DFT results

At the HSE06 level, a (010) slab of MgPd3P (space group P21/m, no. 11) (d_slab = 7.8 Å) shows a work function of 4.59 eV.
According to r2SCAN+rVV10, Ge on the As site (GeAs) in Cs2Al2As2O9 (space group P-1, no. 2) (1 out of 4) has a total spin magnetic moment of the cell of 1 Bohr magnetons and a maximum atom-resolved spin moment of 0.654 Bohr magnetons.
According to PET-OMAD-S (machine-learned potential), strontium digermanide (SrGe2) (space group R-3m, no. 166) (remark: without LO-TO splitting) has a highest optical phonon frequency at Γ of 237 1/cm.
According to HSE06, the (010) surface of In2GaP2As (space group Cm) (8.2 Å film) has an ionization potential (IP) of 5.55 eV.
According to r2SCAN+SOC, a (001) slab of ZrIr2Si (space group Cmcm, no. 63) (d_slab = 10.3 Å) has a specific surface energy of 2.98 J m-2.
According to r2SCAN+rVV10, a (010) slab of BaCuCrTe3 (space group P21/m, no. 11) (d_slab = 8.4 Å) has a net magnetic moment μ of 0.50 μB per atom.
At the HSE06 level, Si substituting for Ga (site 1 of 2) in InGa2AlAs4 (space group Pmm2) (1 in 8) shows a computed maximum gap around the Fermi energy of 1.062 eV and a computed ε(lowest unoccupied) − ε(highest occupied) of 0.000 eV.
According to HSE06, Co5NiCu2 (space group Pmm2) (remark: doubtful: the cells may be in different spin or electronic states, so their differences needn't come from the stated change) has a density of electronic states g(E) within roughly 0.4 eV on either side of the Fermi level of 0.317 states/eV per atom, a spin polarization around the Fermi energy of -30.14 % and a maximum atom-resolved spin moment of 2.066 Bohr magnetons.
According to EAM (force field), Ag6CuPt7 (space group Amm2) has a polycrystalline shear modulus in the Voigt-Reuss-Hill approximation of 48.62 GPa, a Hill Young's modulus E_H of 131.6 GPa, a highest Gamma-point phonon wavenumber of the calculated cell of 193.0 1/cm, an enthalpy of mixing ΔH_mix from the I4/mmm end members Ag3Cu4 and Ag3Pt4 of -40.92 meV atom⁻¹, an isotropic Poisson ratio (VRH) of 0.354 and a longitudinal sound velocity v_l (polycrystalline) of 3.667 km s⁻¹.
According to r2SCAN+D3(BJ), Ti substituting for Sc (8-fold site) in Sc3Zn2Ga (space group P-3m1) (1 in 18) has a substitutional energy of 0.63 eV.
At the SevenNet-l3i5 (machine-learned potential) level, Zr8Ir5RhCo2 (space group Cm, no. 8) shows an E_f of -0.72 eV per atom.
At the r2SCAN level, a (11-20) slab of ordered Ga0.6Al0.4P0.4Sb0.6 (space group R3m, no. 160) (d_slab = 6.2 Å) shows an electron affinity of 4.78 eV.
According to r2SCAN+rVV10, Hg on the Al site (HgAl) in Au5Ag5Al2 (space group C2/m, no. 12) (1 out of 6) has a substitutional energy of 0.78 eV.
According to r2SCAN, a (11-20) slab of La2PtPd (space group R-3m, no. 166) (d_slab = 6.3 Å) has a density of electronic states g(E) within roughly 0.2 eV on either side of the Fermi level of 0.619 states/eV per atom.
At the r2SCAN+rVV10 level, a neutral missing Pb atom (VPb) (site 3 of 4) in Pb7Se6Te (space group R-3m, no. 166) (calculated in a cell of 42 atoms) shows a computed maximum gap around the Fermi energy of 0.823 eV and a computed ε(lowest unoccupied) − ε(highest occupied) of 0.000 eV.
At the vdW-DF2 level, a (110) slab of V2WRh (space group P4/mmm, no. 123) (d_slab = 8.6 Å) shows a work function of 4.93 eV.
When AgCNS (C2/c) is measured, a = 8.792, b = 7.998, c = 8.207 Å (293 K, X-ray diffraction, on the paper's own axes) and the density is 3.746 g/cm³. At the r2SCAN level, monoclinic AgCNS shows a cell length a of 8.665 angstrom, a unit-cell parameter b of 8.096 angstrom, a cell parameter along the c axis of 8.150 angstrom, a density of 3.865 g cm⁻³, an average nearest-neighbor distance ⟨d_NN⟩ of 1.525 angstrom and an angle between the a and c axes of the conventional cell of 94.00 °.
At the HISS level, a (001) slab of orthorhombic BaCu2Se2 (d_slab = 10.6 Å) shows an electron affinity of 1.94 eV.
At the r2SCAN level, Zr3CuN (space group Cmcm, no. 63) shows a volume per atom of 16.6 Å³ per atom.
According to r2SCAN+D3(BJ), In on the Cd site (InCd) (4-fold site) in NaCd4As3 (space group R-3m, no. 166) (1 out of 16) has a substitutional energy of 0.34 eV.
At the HSE06 level, a neutral Mg vacancy (site 1 of 3) in Mg6CrMnO8 (space group P4/mmm) (32-atom cell, from the pure elements) (remark: doubtful: it includes the strain energy of another functional's geometry) shows a formation energy E_f of 2.23 eV.
According to vdW-DF-C09, a (100) slab of YMn2Si2 (space group I4/mmm, no. 139) (d_slab = 7.7 Å) (remark: doubtful: it includes the strain energy of another functional's geometry) has a specific surface energy of 2.55 J m-2.
According to PBEsol, Cs2Rb2AgAu3S2Se2 (space group P1, no. 1) (remark: doubtful: it relaxed to a cell whose proportions differ from the given one's by over 8%) has an E_f of -0.70 eV per atom.
Experiment gives TiNi3 (P63/mmc) a formation enthalpy of -140.16 kJ/mol (298 K). At the AM05 level, D022-TiNi3 (remark: doubtful: it includes the strain energy of another functional's geometry) shows an E_f of -0.46 eV per atom.
At the r2SCAN level, Mo on the Zr site (MoZr) (site 1 of 2) in ordered Hf0.25Zr0.5Ti0.25N (space group P4mm, no. 99) (1 out of 8) shows a cell length a of 3.172 angstrom, a cell parameter along the c axis of 8.954 angstrom, an average distance from the dopant site to its 6 nearest neighbors of 2.259 angstrom and a per-atom volume change ΔV/V_0 of -1.154 %.
According to r2SCAN+SOC, Ga on the In site (GaIn) in La2InGe2 (space group P4/mbm, no. 127) (1 out of 6) has a density of electronic states g(E) within roughly 0.4 eV on either side of the Fermi level of 0.434 states/eV per atom.
At the r2SCAN+D3(BJ)-ATM level, a neutral As-on-P antisite (site 1 of 3) in Al6P3As2Sb (space group Cm) (36-atom cell, from the pure elements) shows a formation energy E_f of 0.17 eV.
At the r2SCAN+D3(BJ) level, a (100) slab of SrPdZnSn2 (space group P4/nmm, no. 129) (d_slab = 6.8 Å) shows a specific surface energy of 1.04 J m-2.
According to HSE12, W on the vanadium site (W_V) in Hf2Nb2VC5 (space group R3m, no. 160) (1 out of 4) has a density of electronic states g(E) within roughly 0.4 eV on either side of the Fermi level of 0.189 states/eV per atom.
At the N12 level, ordered Hf0.75Zr0.25Sb0.5As0.5 (space group P3m1, no. 156) shows a density of electronic states g(E) within roughly 0.4 eV on either side of the Fermi level of 0.292 states/eV per atom.
According to HSE06, Cd2SSe (space group I-42d) has a cell length a of 6.016 angstrom and a cell parameter along the c axis of 12.01 angstrom.
According to LDA, Sn substituting for Te in BeTe (space group F-43m) (1 in 27) (remark: doubtful: it includes the strain energy of another functional's geometry) has a substitutional energy of 3.24 eV.